DFT results

formula & space group & method & result & measured \\
\hline
CaPb$_{2}$Cl$_{6}$ & P$\bar{6}$2m & r2SCAN+rVV10 & magnetic moment per atom 0.0 Bohr magnetons per atom & - \\
indium(II) telluride & R$\bar{3}$m & DFT-HSE06 & calculated electronic band gap 1.0 eV & InTe (tetragonal TlSe-type, I4/mcm): band gap 0.4 eV (77 K, scanning tunnelling spectroscopy) \\
antifluorite Rb2S & Fm-3m & DFT (LDA) & 58.4 nm reflectivity calculated with time-dependent DFT 4.4 %; 30.4 nm reflectivity calculated with time-dependent DFT 0.34 %; TDDFT absorption depth at 58.4 nm 13.4 nm; TDDFT absorption depth at 30.4 nm 65.8 nm; optical penetration depth at 30.4 nm divided by that at 58.4 nm 4.9 & - \\
C$_{4}$H$_{4}$O$_{2}$N$_{4}$ & Fmmm & HSE06+D3 & magnetic moment per atom 0.0 Bohr magnetons per atom & - \\
ordered CaIn$_{1.5}$Al$_{0.5}$ & P3m1 & DFT-r2SCAN & E$_{form}$ -0.5 eV atom⁻¹ & - \\
NaGe & Cmcm & DFT-r2SCAN & mass density 3.22 g/cm^3; ΔE vs. competing phases 43 meV per atom; E$_{coh}$ per atom 2.65 eV atom⁻¹; electronic DOS g(E$_{F}$) 0.26 per eV per atom & NaGe (monoclinic, P21/c): density 3.14 g/cm³ (X-ray density) \\
silver(I) orthoborate & R32 & DFT-r2SCAN & mass density 6.79 g/cm^3; ΔE vs. competing phases 58 meV per atom; E$_{coh}$ per atom 4.30 eV atom⁻¹; electronic DOS g(E$_{F}$) 0.14 per eV per atom & - \\
CuCdGaS$_{3}$ & Cm & DFT-r2SCAN & volume 21 Å³ per atom & - \\